DFT results

According to PBE+D3(BJ), Cd3SSeTe (P3m1, no. 156) has a calculated bandgap energy of 0.18 eV.
At the DFT (PBEsol) level, Mn2OTe (P-6m2, no. 187) (remark: doubtful: it includes the strain energy of another functional's geometry) shows a formation energy per atom of -0.23 eV/atom.
According to DFT-LDA, NbO4W (Cmmm, no. 65) (-1% uniaxial strain along [010]) has a calculated bandgap energy of 0.00 eV.
At the PBE0@PBE level, AlGaInP3 (Imm2, no. 44) (+1% biaxial strain in the (001) plane) shows a calculated bandgap energy of 2.71 eV.
At the DFT (PBE) level, CdMnTe2 (Cm, no. 8) (+1.5% biaxial strain in the (001) plane) shows an electron band mass of 0.13 m_0.
According to DFT (PBEsol), AgH4Na3O4 (Cm, no. 8) (-2.25% uniaxial strain along [010]) has a distance from Ag to its farthest first-shell neighbor of 2.607 Å.
According to PET-MAD-S 1.6 (machine-learned potential), ordered In0.5Ga0.5Te (I222, no. 23) (-3% biaxial strain in the (001) plane) (remark: without LO-TO splitting) has a highest-frequency Γ mode without LO–TO splitting of 213 1/cm.
According to r2SCAN meta-GGA, GaInO3 (C2/m, no. 12) has an electron band mass of 0.21 m_0.
According to DFT (PBE), AgCuO4 (Amm2) has an electronic density of states near the Fermi level (within about 0.2 eV) of 0.796 states/eV per atom.
According to DFT (PBEsol), AlCeSn (I41md, no. 109) (-1.6% biaxial strain in the (001) plane) (remark: doubtful) has an electronic density of states near the Fermi level (within about 0.2 eV) of 2.476 states/eV per atom.
At the DFT (PBE) level, NiW (P4/mmm, no. 123) (-1.2% biaxial strain in the (001) plane) shows a lowest optical phonon frequency at Γ (imaginary shown as negative) of 180.5 1/cm.
At the DFT (PBE) level, IrMoO4 (Cmmm, no. 65) (at 5 GPa) (remark: not the ground state) shows a volume per atom of 11.0 Å^3/atom.
According to r2SCAN meta-GGA, a two-dimensional crystal of Ge2S5Sc2 has an ionization potential (IP) of 6.17 eV.
According to DFT (PBE), cubic zinc monoselenide (-1% biaxial strain in the (001) plane) has a calculated smallest direct gap of 1.156 eV. As measured, unstrained ZnSe (F-43m) has a band gap of 2.71 eV (direct).
At the PET-OMAD-S (machine-learned potential) level, HfO2PbS (P4/mmm, no. 123) (at 15 GPa) shows a volume per atom of 15.4 Å^3/atom.
According to PET-MAD-S 1.6 (machine-learned potential), wurtzite magnesium telluride (+0.8% biaxial strain in the (11-20) plane) has a volume per atom of 34.1 Å^3/atom. In experiments on unstrained MgTe (P63mc), the volume is 32.42 Å³/atom (diffraction).
According to LAK, MoTaW6 (R-3m, no. 166) has a volume per atom of 16.5 Å^3/atom.
At the r2SCAN meta-GGA level, YRe2SiC (Cmcm) shows a volume per atom of 15.5 Å^3/atom.
At the PW91 level, CNNbTa (P3m1, no. 156) (at 5 GPa) shows a volume per atom of 10.8 Å^3/atom.
At the r²SCAN+SOC level, CdKSb (P4/nmm, no. 129) (+0.75% uniaxial strain along [110]) shows a strain energy of 0.214 meV per atom and a uniaxial stress (+ tensile, − compressive) of 0.282 GPa.
At the DFT-LDA level, SSbScTe2 (R3m, no. 160) shows a DOS at EF of 0.009 states/eV per atom.
At the r2SCAN meta-GGA level, a two-dimensional crystal of plumbous oxide (remark: doubtful: two programs disagree under PBEsol) shows a unit-cell edge length b of 3.612 Å and a Pb-site bond length averaged over the 3 nearest neighbours of 2.308 Å.
According to GFN1-xTB (tight binding), Ag2ClBr (Amm2) has a volume per atom of 23.4 Å^3/atom.
At the DFT (PBE) level, LiCu2P2 (I4/mmm) (+2.4% uniaxial strain along [001]) shows a lattice parameter a of 3.863 Å, a lattice parameter c of 9.750 Å, a crystallographic density Dx of 4.473 g cm⁻³, an avg. NN distance rNN of 2.401 Å, a shortest Cu–neighbor distance in the first coordination shell of 2.357 Å and a distance from Cu to its farthest first-shell neighbor of 2.357 Å. Experimentally, unstrained LiCu2P2 (I4/mmm) has a = 3.887, c = 9.55 Å (diffraction).